[DFT (LDA)] AlGa3P3As (Cm, No. 8): computed band gap = 1.2 eV
[DFT-PBEsol] Zr3Se4S2, nanosheet: computed band gap = 0.5 eV
[DFT-r2SCAN] Fe2CaP2, thin film exposing the (101) face, ~7 Å thick, outermost P replaced by As: computed band gap = 0.0 eV
[PBE0@PBE] SiH (P-3m1, No. 164) (remark: doubtful: differences from other cells or methods may come from unequal k-meshes, smearings or other settings): computed band gap = 3.4 eV
[DFT (LDA)] wurtzite zinc telluride: computed band gap = 0.9 eV [measured: ZnTe (P63mc): band gap = 2.3 eV (nanostructure, micro-photoluminescence of single nanowires at room temperature)]
[DFT (LDA)] In3P2As (P3m1, No. 156): computed band gap = 0.2 eV
[HSE06+D4] InGaAsBi (R3m, No. 160), (11-20) surface, 11.0 Å thin film: computed band gap = 0.9 eV
[r2SCANh] indium(III) sulfide (Cm, No. 8): computed band gap = 1.8 eV [measured: In2S3 (β, I41/amd): band gap = 2.0 eV]